C9H8BrNO2 (P-1): theory against experiment

### Volume
| source | value | notes |
|---|---|---|
| lab | 11.08 Å³/atom | 296 K, diffraction |
| r2SCAN+rVV10 | 10.04 Å³/atom | calculated |
| rVV10 | 10.14 Å³/atom | calculated |
| r2SCAN+D4 | 10.3 Å³/atom | calculated |
| HSE06+D3 | 10.62 Å³/atom | calculated |
| r2SCAN+D3(BJ) | 10.19 Å³/atom | calculated |